DFT results

[MACE-MPA-0 (machine-learned potential)] Sb2B3N5 (space group R3m), at 2.5 gigapascals: cell volume per atom = 10 Å^3/atom
[MACE-MPA-0 (machine-learned potential)] TaSbS5 (space group I4mm): cell volume per atom = 35 Å^3/atom
[SevenNet-l3i5+D3(BJ) (machine-learned potential)] SnIn2Cd3O8 (space group Cm) (remark: without LO-TO splitting): maximum zone-center phonon frequency (no LO-TO splitting) = 661 cm^-1
[PBE+D3] wurtzite CdS: cell volume per atom = 26 Å^3/atom; vs experiment: volume = 25.12 Å³/atom (diffraction)
[r2SCAN] GeSiO4 (space group Ima2), at 3 gigapascals: conduction-band effective mass = 0.52 m₀
[r2SCAN] IrNb (space group Pmma): D_calc = 14.82 g/cm³, average nearest-neighbor distance = 2.762 angstrom, unit-cell parameter a = 4.606 angstrom, lattice constant b = 2.831 angstrom, lattice constant c = 4.901 angstrom, mean bond length between the Ir site and its 12 nearest neighbours = 2.828 angstrom; vs experiment: IrNb (L1_0, P4/mmm): density = 15.2 g/cm³
[rev-vdW-DF2] BN (space group P-6m2), relaxed from the WC structure type: cell volume per atom = 6 Å^3/atom; vs experiment: BN (F-43m): volume = 5.91 Å³/atom (diffraction)
[PBE+SOC] ZnCdF4, 2D sheet, uniaxial strain εxx = +1.2%, x ∥ shortest lattice vector: ionization potential = 8.7 eV